Computed values

Formula & Symmetry & Case & Method & Remark & Result & experiment \\
\hline
SnZnO$_2$ & P4mm & same cell size and shape as CdSnO$_2$ & vdW-DF2 & - & calculated band gap 1.4 eV & - \\
Li2TaNbO6 & R3 & - & GGA-PBEsol & doubtful & electron band mass 1.36 mₑ & - \\
ZnNi$_3$Mn$_2$ & P4/mmm & - & MACE-MPA-0 (machine-learned potential) & - & formation energy -0.1 eV/atom & - \\
CaZn3O4 & R3m & -3.6% uniaxial strain along [11-20], other dimensions held & GGA-PBEsol & - & hole effective mass (harmonic mean over directions) 0.809 mₑ; energy relative to the unstrained structure -1.347 meV/atom; uniaxial stress (tension positive) 0.991 GPa & - \\
MnV$_7$O$_{12}$ & R$\bar{3}$ & - & PBE+U & - & largest on-site spin moment 4.670 μ_B & - \\
LiKTe & P4/nmm & ε$_{biax}$ = -1.5% in the (001) plane & rev-vdW-DF2 & doubtful & hole effective mass (harmonic mean over directions) 0.519 mₑ & - \\
WMoS4 & - & sheet, -1% uniaxial strain in its plane, at right angles to a shortest lattice vector & r²SCAN & doubtful & hole effective mass (harmonic mean over directions) 0.468 mₑ & - \\
Ga$_4$SnCdO$_8$ & F$\bar{4}$3m & - & GGA-PBEsol & - & hole effective mass (harmonic mean over directions) 1.128 mₑ & - \\
ordered Hf$_{0.25}$Ti$_{0.25}$Zr$_{0.5}$O$_2$ & I$\bar{4}$2m & - & GGA-PBE & - & static dielectric constant κ 39 & - \\
VTaO$_5$ & P2$_1$/m & ε$_{biax}$ = +3% in the (010) plane & r²SCAN & - & hole effective mass (harmonic mean over directions) 2.689 mₑ; energy relative to the unstrained structure 16.43 meV/atom; average in-plane normal stress (+ tensile, − compressive) 6.449 GPa & - \\
CdPbS$_2$ & P4/mmm & - & GGA-PBE & - & atomic volume 24 Å^3/atom & - \\
CsCl-type AlPt & - & - & optB88-vdW & without LO-TO splitting & top zone-centre optical mode 200 cm⁻¹ & - \\
Si2C & P3m1 & at 2 GPa & r²SCAN & - & density of states N(E) averaged over approximately E$_F$ ± 0.4 eV 0.140 states/eV per atom & - \\
orthorhombic magnesium germanium nitride & - & -2.25% biaxial strain in (001), no Poisson relaxation & GGA-PBE & - & average nearest-neighbor distance 1.902 Å; shortest bond length from Ge to its first coordination sphere 1.851 Å; maximum first-shell bond length around germanium 1.870 Å & - \\
hexagonal boron nitride & - & applied [1$\bar{1}$00]–[11$\bar{2}$0] shear of +3.6% & rev-vdW-DF2 & - & electron band mass 0.53 mₑ & - \\
V$_2$Hf$_3$CN$_4$ & R3m & - & TPSS & doubtful: it includes the strain energy of another functional's geometry & formation energy -1.3 eV/atom & - \\
MoTiN$_2$ & P$\bar{6}$ & -1% strain applied along the [11$\bar{2}$0] axis & r²SCAN & doubtful & density of states N(E) averaged over approximately E$_F$ ± 0.4 eV 0.206 states/eV per atom & - \\
GaYN$_2$ & P4/mmm & - & SevenNet-0 (machine-learned potential) & without LO-TO splitting & top zone-centre optical mode 557 cm⁻¹ & - \\
ordered Hf$_{0.25}$Zr$_{0.75}$O$_2$ & Cmmm & same cell size and shape as HfSn$_3$O$_8$ & r²SCAN & doubtful & electron band mass 0.81 mₑ & - \\
GaCaLiAs$_2$ & P3m1 & ε$_{biax}$ = -2.4% in the (0001) plane & GGA-PBEsol & without LO-TO splitting & top zone-centre optical mode 409 cm⁻¹ & - \\
cubic BaSnO3 & Pm-3m & - & rigid-ion Morse (force field) & - & bulk modulus K 154 GPa & bulk modulus 178 GPa (cubic perovskite, powder, high-pressure x-ray diffraction) \\
ordered In$_{0.5}$Al$_{0.5}$P$_{0.5}$As$_{0.5}$ & P3m1 & - & GGA-PBE & - & lowest zone-centre optic mode frequency (negative when imaginary) 68.88 cm⁻¹ & - \\
Pb2ZrTiO6 & P4/mmm & - & LDA & doubtful & electron band mass 0.72 mₑ & - \\
calcium sulfate & F$\bar{4}$3m & P = 1 GPa & PBEsol0 & - & calculated band gap 7.6 eV & - \\
ordered Ta$_{0.5}$Nb$_{0.5}$Cr$_2$ & F$\bar{4}$3m & - & SevenNet-0 (machine-learned potential) & - & formation energy -0.2 eV/atom & - \\
InCuI$_4$ & P$\bar{3}$m1 & ε$_{biax}$ = -2.4% in the (0001) plane & PBE+D3(BJ) & - & strain perpendicular to the (0001) plane 2.318 % & - \\
Zn$_3$LaSi$_2$ & P6/mmm & starting from the P63/mcm structure & MACE-MPA-0 (machine-learned potential) & - & formation energy -0.2 eV/atom & - \\
AlGaInP$_3$ & Imm2 & ε$_{biax}$ = +3% in the (001) plane & GGA-PBEsol & - & maximum first-shell bond length around gallium 2.411 Å; strain perpendicular to the (001) plane -3.170 % & - \\
AlBN$_2$ & Pm & ε$_{biax}$ = +1.2% in the (001) plane & rev-vdW-DF2 & - & cell parameter a 3.171 Å; cell length b 2.828 Å; c lattice constant 4.417 Å; mass per unit volume 2.818 g cm⁻³; average nearest-neighbor distance 1.541 Å; shortest bond length from B to its first coordination sphere 1.376 Å & - \\
Pt$_3$MnO$_8$ & C2/m & ε$_{biax}$ = -0.75% in the (001) plane & GGA-PBE & - & largest on-site spin moment 2.668 μ_B; energy relative to the unstrained structure 1.030 meV/atom; average in-plane normal stress (+ tensile, − compressive) -1.940 GPa & - \\
ordered Mg$_{0.5}$Zn$_{0.5}$Te & R3m & - & GGA-PBE & - & lowest zone-centre optic mode frequency (negative when imaginary) 39.75 cm⁻¹ & - \\
Ga$_2$InYO$_6$ & Cm & -1.2% strain applied along the [100] axis & GGA-PBE & doubtful & hole effective mass (harmonic mean over directions) 2.829 mₑ & - \\